DFT results

Formula, Symmetry, Case, Functional, Remark, Result, experimental value
CsCl-type PdMg, Pm-3m, -, PET-OMAD-S (machine-learned potential), -, elastic stiffness c11 91.06 GPa; elastic stiffness c12 100.3 GPa; elastic stiffness c44 62.77 GPa, -
Fe6Ge2P, P-62m, -, OFR2, -, density of states N(E) averaged over approximately E_F ± 0.4 eV 0.683 states/eV per atom; DOS spin polarization near E_F -73.64 %; maximum local spin moment 2.311 Bohr magnetons, -
Ba3Sr3Bi2SbCl3, Cm, -, PET-MAD-S 1.6 (machine-learned potential), -, cell volume per atom 38.5 Å³ per atom, -
InGeTe, R-3m, "2D slab, layer number N = 1", r²SCAN+rVV10, doubtful: it includes the strain energy of another functional's geometry, ΔE_f -0.21 eV per atom, -
GaAl4B3N8, Cm, "neutral nitrogen interstitial (N_i), 48 atoms per supercell, pure elements as reference", r²SCAN+D3(BJ)-ATM, doubtful: the cell isn't fully relaxed, E_f 2.04 eV, -
(100) RuRh4Pt4 surface, I4/mmm, thickness t = 16.3 Å, HSE, -, theoretical band gap E_g 0.00 eV, -
Nb10FeCo, I4/mmm, -, r²SCAN, -, cell volume per atom 16.9 Å³ per atom, -
Co2PdNi, P3m1, -, AM05+SOC, "doubtful: the average over energy may be far from the value at the Fermi level itself, and can even change the other way", density of states N(E) averaged over approximately E_F ± 0.4 eV 1.158 states/eV per atom, -
wurtzite InSb, -, -, r²SCAN, -, a 4.623 angstrom; unit-cell parameter c 7.610 angstrom, "InSb (P63mc): a = 4.571, c = 7.522 Å (nanostructure, X-ray diffraction)"
In5AlN5As, P3m1, "zinc incorporated on the aluminum sublattice (ZnAl), site fraction 1/4", r²SCAN, "doubtful: the moment doesn't fit the electron count, so bands are partly filled on this k-mesh", total magnetic moment per cell 0.553 Bohr magnetons; maximum local spin moment 0.028 Bohr magnetons, -
elpasolite K2NaCuF6, -, "gold incorporated on the copper sublattice (AuCu), site fraction 1/4", optB88-vdW, -, total magnetic moment per cell 4 Bohr magnetons; maximum local spin moment 1.018 Bohr magnetons, -
HfPt2S2Se4, C2/m, "2D slab, layer number N = 1", MS-PBEl, -, valence band maximum below the vacuum level 5.54 eV, -
(001) WRh4Pt4 surface, I4/mmm, thickness t = 5.8 Å, DFT-LDA, -, density of states N(E) averaged over approximately E_F ± 0.2 eV 1.229 states/eV per atom, -
(110) TaIr8 surface, I4/mmm, thickness t = 11.6 Å, SevenNet-l3i5 (machine-learned potential), -, surface formation energy 2.41 J m⁻², -
SrAg2GaSn, I4mm, "indium incorporated on the silver sublattice (InAg), site fraction 1/10", r²SCAN+rVV10, -, density of states N(E) averaged over approximately E_F ± 0.4 eV 0.381 states/eV per atom, -
ZnV2O4, R3m, "neutral vacant oxygen site (Va_O) (site 2 of 4), 28-atom supercell", GGA-PBEsol, -, density of states N(E) averaged over approximately E_F ± 0.4 eV 0.587 states/eV per atom; DOS spin polarization near E_F 79.19 %; total magnetic moment per cell 16 Bohr magnetons; maximum local spin moment 1.596 Bohr magnetons, -
Ga4Al2P3Sb3, P3m1, "tin incorporated on the gallium sublattice (SnGa) (site 4 of 4), site fraction 1/12", PBEsol+D3(BJ), -, theoretical E_gap (HOMO-LUMO) 0.000 eV, -
HfWTi2O8, P-4m2, "nitrogen incorporated on the oxygen sublattice (NO) (next to 1 Ti and 2 W), doped with 6.25% nitrogen", GGA-PBEsol, doubtful: the cell isn't fully relaxed, density of states N(E) averaged over approximately E_F ± 0.4 eV 0.248 states/eV per atom, -
(001) ZrPdIn2 surface, Cmcm, thickness t = 10.4 Å, optB88-vdW, -, density of states N(E) averaged over approximately E_F ± 0.2 eV 0.659 states/eV per atom, -
tetragonal rutile VO2, -, -, rSCAN, -, density of states N(E) averaged over approximately E_F ± 0.4 eV 0.471 states/eV per atom; DOS spin polarization near E_F 99.48 %; maximum local spin moment 1.116 Bohr magnetons, -
(11-20) FrZnAs surface, P-6m2, thickness t = 10.6 Å, HSE, -, theoretical band gap E_g 1.32 eV, -
CoNi2Al4, R-3m, -, HSE, -, density of states N(E) averaged over approximately E_F ± 0.4 eV 0.170 states/eV per atom, -
MgCd4S3Se2, P1, "neutral vacant selenium site (VSe) (next to 2 Cd and 2 Mg), 30 atoms per supercell, pure elements as reference", HSE, doubtful: it includes the strain energy of another functional's geometry, E_f 3.53 eV, -
Mo2V2S7Te, P3m1, "neutral Mo vacancy (6-fold site), 36-atom cell, from the pure elements", rVV10, -, E_f 5.54 eV, -
AuSb4Te7, P-3m1, -, HSE06+D3(BJ), -, density of states N(E) averaged over approximately E_F ± 0.4 eV 0.267 states/eV per atom, -
(001) MnAl2Ge surface, Cmcm, thickness t = 15.7 Å, HSE, doubtful: it includes the strain energy of another functional's geometry, surface formation energy 1.45 J m⁻², -
Y4PtZn2Al, R-3m, -, GGA-PBEsol, -, lowest optical-branch frequency at the BZ center (negative for an imaginary mode) 61.96 1/cm, -
MgSc3Ni2, P4/mmm, "(110) surface, 4.4 Å film", GGA-PBEsol, -, density of states N(E) averaged over approximately E_F ± 0.2 eV 0.909 states/eV per atom, -
(110) ZnHfN2 surface, I-42d, thickness t = 6.6 Å, r²SCAN, -, CBM depth below vacuum 2.53 eV, -
Sc3InN4, Cmmm, -, CAM-B3LYP, -, theoretical largest gap near E_F 4.628 eV; theoretical E_gap (HOMO-LUMO) 4.628 eV, -
(11-20) Sr2NiCu3Si2 surface, P3m1, thickness t = 6.1 Å, MACE-MPA-0 (machine-learned potential), -, surface formation energy 1.01 J m⁻², -
Mg3RhAg2, -, "film with its surfaces parallel to the (101) planes, thickness t ≈ 9 Å (ordered-cell indices), Cd substitution at the outermost Ag sites", PBEsol+DMFT, -, largest long-lived d-shell local moment in the paramagnetic state 0.029 Bohr magnetons; largest instantaneous d-shell moment m_inst 0.916 Bohr magnetons; quasiparticle mass renormalisation 1.018, -